Simulation summary

compound; symmetry; system; functional; calculated min. direct gap [eV]; experiment
Tl3BrI2; P4/mmm; -; HSE06@PBE; 2.243; -
Cd2CaP2; P-3m1; -; HSE06@PBE; 1.501; band gap = 1.58 eV (powder, photoluminescence)
Al2PSb; R3m; +3.6% shear strain between [1-100] and [11-20]; HSE06@PBE; 0.789; -
Hf2SrBaO6; Fm-3m; +3% (001) biaxial strain; vdW-DF-cx; 3.365; -
YGa5N6; P-3m1; -; rSCAN; 1.302; -
HfSSe; P3m1; +2% biaxial strain in the (0001) plane; HSE06@PBE; 2.534; -
hexagonal diamond Si; P63/mmc; +1% uniaxial strain along [1-100]; DFT-LDA; 0.948; unstrained Si (Fd-3m): smallest direct gap = 3.5 eV (298 K, at zone centre)
Ge3SiO8; C2/m; under uniaxial strain of +2% in the [001] direction, other dimensions fixed; WC; 2.110; -
Ag2Li3F5; Immm; -; HSE06 hybrid DFT; 2.946; -
SnZnO2; P4mm; lattice fixed to that of CdSnO2; HSE06@PBE; 2.547; -
MgZnTe2; R3m; at 1 GPa; HSE06@PBE; 2.283; -
SnPtS4; P-3m1; +1% biaxial strain in the (0001) plane; r2SCAN+rVV10; 1.634; -